Formula; Space group; Case; Functional; Remark; Computed band gap [eV]; lab value
Mg3WO6; P2_1/c; (001) face, slab thickness = 11.3 Å; GGA-PBEsol; -; 3.06; -
zinc cyanamide; R-3m; -; GGA-PBEsol; -; 1.98; ZnCN2 (I-42d): band gap = 4.32 eV (indirect gap)
BaPtZn3; I4mm; (100) face, slab thickness = 6.6 Å; HSE06 hybrid DFT; -; 0.00; -
Au2PdSn; I-4m2; -; HSE06 hybrid DFT; -; 0.00; -
MnFe3CoNi; P4mm; (110) surface, 6.9 Å film; HSEsol; -; 0.00; -
Li2Mn2TiSe6; P-31m; -; r2SCAN meta-GGA; -; 0.00; -
Pt6Cu2Zn; Fmmm; -; HISS; -; 0.00; -
SrCo2Ga2; P4/nmm; (100) face, slab thickness = 8.3 Å; r2SCAN meta-GGA; doubtful; 0.00; -
RuAl8; I4/mmm; (100) surface, 12.6 Å film; HSE12s; -; 0.00; -
Hf2Au3; P4/nmm; -; DFT-LDA; -; 0.00; -
Ti3ZnAl; Cmcm; (010) face, slab thickness = 10.3 Å; HSE06 hybrid DFT; -; 0.00; -
ordered Hf0.5Ti0.5Se2; C2/m; two-dimensional crystal, 1 layer thick; HSE06+D3(BJ); -; 0.65; -
Hf2C; R-3m; -; HSE06 hybrid DFT; -; 0.00; -
NbFe2In; Fm-3m; -; HISS; doubtful: a missing or small moment may come from starting with too little spin, or none; 1.84; -
LaAuGa6; P4/mmm; -; r2SCAN-L; -; 0.00; -
Zr4TaC4; I4/m; (100) face, slab thickness = 7.3 Å; HSE06 hybrid DFT; -; 0.00; -